DFT results

PET-OMat-S (machine-learned potential) run on Zr2NP (R-3m) (remark: without LO-TO splitting) finished: highest optical phonon frequency at Γ = 437 cm-1
PBE+U run on Zn23Eu6Si (Fm-3m) finished: volume per atom = 20 Å^3/atom
GGA-PBEsol run on indium(II) sulfide (InS), atomically thin sheet finished: IP = 5.8 eV
r2SCAN+rVV10 run on lead zirconate titanate 50/50 (Pb2ZrTiO6) (P4/mmm), P = 5 GPa finished: electron effective mass m* = 0.78 m₀
GGA-PBE run on magnesium monosulfide (MgS) (P63mc) finished: static dielectric constant κ = 7; vs measured: MgS (rock salt, Fm-3m): static permittivity = 11
GGA-PBE run on WGeSi (Cmmm) finished: mean density of states in a window of roughly ±0.2 eV centred on EF = 0.196 states/eV per atom
LDA run on In4Mn (Im-3m) finished: calculated band gap Eg = 0.0 eV
GLLB-SC run on gamma-trisilicon tetranitride finished: calculated minimum direct band gap = 5.802 eV; vs measured: band gap = 5.05 eV